Formula  Symmetry  Case  Functional  Remark  Result  lab value
InNbO<sub>4</sub>  #9  -  HSE06  -  energy difference ΔE with respect to the P2/c ordered configuration 63.84 meV per atom  -
UPtP<sub>2</sub>  #129  -  PET-OMat-S (machine-learned potential)  -  elastic stiffness constant C<sub>11</sub> 181.8 GPa; elastic stiffness constant C<sub>12</sub> 207.1 GPa; elastic stiffness constant C<sub>13</sub> 73.77 GPa; elastic stiffness constant C<sub>33</sub> 198.2 GPa; elastic stiffness constant C<sub>44</sub> 33.27 GPa  -
C<sub>20</sub>H<sub>10</sub>Cl<sub>8</sub>O<sub>4</sub>  #2  -  LDA  doubtful  electron effective mass 1.94 m0  -
CH<sub>4</sub>N<sub>2</sub>Se  #26  +1.8% shear strain between [100] and [001]  r2SCAN  -  hole effective mass (harmonic mean over directions) 1.192 m0  -
C<sub>10</sub>H<sub>12</sub>O<sub>8</sub>  #2  at 3 GPa  HSE06+D3(BJ)  -  calculated bandgap energy 4.54 eV  -
Hf<sub>2</sub>PtGe  #11  on the lattice of Hf2CoGe  HSE06  -  electronic density of states near the Fermi level (within about 0.2 eV) 0.445 states/eV per atom  -
FeCo<sub>3</sub>Pd  #11  -  PBEsol+DMFT  -  maximum PM-phase persistent d-shell moment 2.487 μ_B; largest instantaneous d-shell magnetic moment 2.743 μ_B  -
Rb<sub>2</sub>TiWN<sub>4</sub>  #82  -1% biaxial strain in the (001) plane  HSE06  -  calculated lowest direct band-gap energy E<sub>dir</sub> 2.857 eV; hole effective mass (harmonic mean over directions) 0.661 m0; strain-induced change in total energy 1.116 meV per atom; direction-averaged in-plane stress σ<sub>ip</sub> (positive for tension) -0.961 GPa  -
Sr<sub>2</sub>Zn<sub>3</sub>Al<sub>5</sub>  #115  -  PET-OMAD-S (machine-learned potential)  -  enthalpy of formation -0.24 eV atom⁻¹  -
Sn3S3Se2Te  P3m1  -  rev-vdW-DF2  doubtful: the average over energy may be far from the value at the Fermi level itself, and can even change the other way  electronic density of states near the Fermi level (within about 0.2 eV) 0.193 states/eV per atom  -
2H-SrNiO<sub>3</sub>  -  +3% uniaxial strain along [1-100], other dimensions held  HISS  doubtful  electron effective mass 1.35 m0  -
BaCrF6  R-3m  spins alternating (10-10) planes  HSE06  -  maximum local spin moment 1.933 μ_B  -
ordered Hg<sub>0.75</sub>Zn<sub>0.25</sub>S  #38  -  Stillinger-Weber (force field)  -  bulk modulus B<sub>0</sub> 69 GPa  -
PbAsSe  Pnna  -  rev-vdW-DF2  -  enthalpy of formation -0.01 eV atom⁻¹  -
BaFe<sub>4</sub>O<sub>7</sub>  #176  -  PBEsol+DMFT  not the ground state  maximum PM-phase persistent d-shell moment 4.722 μ_B; largest instantaneous d-shell magnetic moment 4.747 μ_B  -
V<sub>7</sub>Ru  #139  -  PBEsol  -  589 nm reflectivity 63.24 %; refractive index n (λ = 589 nm) 3.559; imaginary part of the refractive index at 589 nm 4.236; refractive index n (λ = 193 nm) 0.816; imaginary part of the refractive index at 193 nm 2.378  -
HfSi<sub>6</sub>C<sub>7</sub>  #44  -  HSE06  -  enthalpy of formation -0.21 eV atom⁻¹  -
B<sub>3</sub>P<sub>2</sub>As  #156  -  PBEsol  -  hole effective mass (harmonic mean over directions) 0.264 m0  -
TiInF6  R-3m  -  r2SCAN  -  electronic density of states near the Fermi level (within about 0.2 eV) 0.099 states/eV per atom; spin polarization near E<sub>F</sub> 23.14 %; maximum local spin moment 0.409 μ_B  -
ZnSiP<sub>2</sub>  #39  -  B1WC  -  calculated bandgap energy 0.96 eV  ZnSiP2 (I-42d): band gap = 2.07 eV (experimental pseudodirect gap quoted from Landolt-Börnstein)
PbGeTeO<sub>6</sub>  #188  -  mBEEF  -  hole effective mass (harmonic mean over directions) 0.730 m0  -
ordered Ga<sub>0.5</sub>Al<sub>0.5</sub>As  #156  on the lattice of GaAlP2  TM  -  hole effective mass (harmonic mean over directions) 0.271 m0  -
NbSi<sub>2</sub>O<sub>6</sub>  #162  +1.5% uniaxial strain along [0001], other dimensions held  PBEsol  -  electronic density of states near the Fermi level (within about 0.2 eV) 0.601 states/eV per atom; strain-induced change in total energy 2.345 meV per atom; tension-positive uniaxial stress 5.810 GPa  -
CeFeGe<sub>2</sub>  #63  -  MGGAC  doubtful: the average over energy may be far from the value at the Fermi level itself, and can even change the other way  electronic density of states near the Fermi level (within about 0.2 eV) 1.239 states/eV per atom  -
Mg<sub>2</sub>PbSe<sub>2</sub>Te  #36  -  PBEsol  -  mean atomic volume 31.0 Å³ per atom  -
Cu<sub>2</sub>SnTe<sub>3</sub>  #36  -  PET-MAD-S 1.6 (machine-learned potential)  -  lowest zone-center optical phonon frequency (negative if imaginary) 35.34 cm-1  -
rhombohedral LaGaO3  R-3c  -  HSE06  -  lattice parameter along the a axis 5.532 Å; c-axis length 13.32 Å; D<sub>calc</sub> 7.242 g cm⁻³; mean nearest-neighbor separation 2.063 Å; shortest O–X distance (X in the first shell) 1.978 Å; maximum first-shell O–neighbour separation r<sub>max</sub> 1.978 Å  a = 5.579, c = 13.54 Å (high-temperature, LaAlO3 type, high-temperature phase, hexagonal axes); LaGaO3 (perovskite, Pnma): density = 7.208 g/cm³ (from unit-cell volume)
CSe2  R-3c  at 1 GPa  rVV10  -  calculated bandgap energy 1.56 eV  -
Nb2S3Te  -  sheet  WC  -  electronic density of states near the Fermi level (within about 0.2 eV) 0.832 states/eV per atom  -
V3ZnN2  P63/mmc  -  PET-MAD-S 1.6 (machine-learned potential)  -  bulk modulus B<sub>0</sub> 175 GPa  -
In5As2P2Sb  P1  P1 order with 67% unlike pairs  GFN1-xTB (tight binding)  -  mean atomic volume 28.5 Å³ per atom  -
AgNaIn<sub>2</sub>Te<sub>4</sub>  #121  -  vdW-DF-cx  doubtful: it includes the strain energy of another functional's geometry  enthalpy of formation -0.32 eV atom⁻¹  -